Computed values

| crystal | space group | system | functional | remark | volume [Å³/atom] | experimental value |
|---|---|---|---|---|---|---|
| GeSi5N8 | Pm | - | PET-MAD-S 1.6 (machine-learned potential) | - | 10.7 | - |
| B6P | R-3m, #166 | pressure: 3 GPa | DFT (PBE) | - | 8.6 | - |
| Zn5S4Te | I-4m2, #119 | +0.5% (001) biaxial strain | PET-OMAD-S (machine-learned potential) | - | 20.9 | - |
| InAl3P2As2 | R3m, #160 | -1.5% (0001) biaxial strain | GFN1-xTB (tight binding) | - | 22.2 | - |
| AlBP2 | P-3m1 | - | PBE+D3(BJ) | doubtful | 15.0 | - |
| Ag2Ni3Sn2 | Cm | -1.5% biaxial strain in the (010) plane | MACE-MPA-0 (machine-learned potential) | - | 17.0 | - |
| Ca3TiCAs2 | P-6m2, #187 | pressure: 4 GPa | DFT (PBE) | not the ground state | 21.8 | - |
| Mg2TiSiO6 | R3, #146 | - | DFT (r2SCAN) | - | 9.4 | - |
| KLaSn2O6 | P4/mmm, #123 | - | DFT (PBEsol) | - | 13.4 | - |
| Nb4SiCN2 | C2/m | +1.5% biaxial strain in the (001) plane | SevenNet-0 (machine-learned potential) | - | 13.5 | - |
| alpha-Ge3N4 | - | +1.5% (0001) biaxial strain | PET-MAD-S 1.6 (machine-learned potential) | - | 12.6 | - |
| NiRu2Al3 | P-3m1, #164 | - | MACE-MPA-0 (machine-learned potential) | - | 13.1 | - |
| Gd2GeSi | Amm2, #38 | +0.8% (001) biaxial strain | PET-OMat-S (machine-learned potential) | - | 23.5 | - |
| cubic Mg2Sn | - | pressure: 0.5 GPa | DFT-LDA | - | 24.4 | Mg2Sn (Fm-3m) at ambient pressure: volume 25.80 Å³/atom (diffraction) |
| fcc Fe | Fm-3m | - | DFT (r2SCAN) | not the ground state; doubtful | 12.1 | volume 11.89 Å³/atom (diffraction) |
| GeBiSbTe4 | R3m, #160 | - | DFT-LDA | - | 30.4 | - |
| chalcostibite CuSbS2 | Pnma, #62 | - | DFT (PBE) | - | 21.3 | volume 20.70 Å³/atom (diffraction) |
| SnC | P6_3mc, #186 | - | DFT-LDA | - | 15.9 | - |
| Al2PSb | R3m | at 1 GPa | PBE+D3 | - | 24.4 | - |
| Al3GaTe4 | I422 | at 3 GPa | revPBE | - | 26.3 | - |
| W3MoTe8 | Pm, #6 | +3% (001) biaxial strain | PBE+D3(BJ) | - | 25.3 | - |
| PbWO5 | Pmm2, #25 | pressure: 8 GPa | DFT (r2SCAN) | - | 14.0 | - |
| TaGeSi | I4mm, #107 | - | DFT (PBEsol) | - | 15.1 | - |
| MoCSi | I4mm, #107 | +1% (001) biaxial strain | DFT (r2SCAN) | - | 12.8 | - |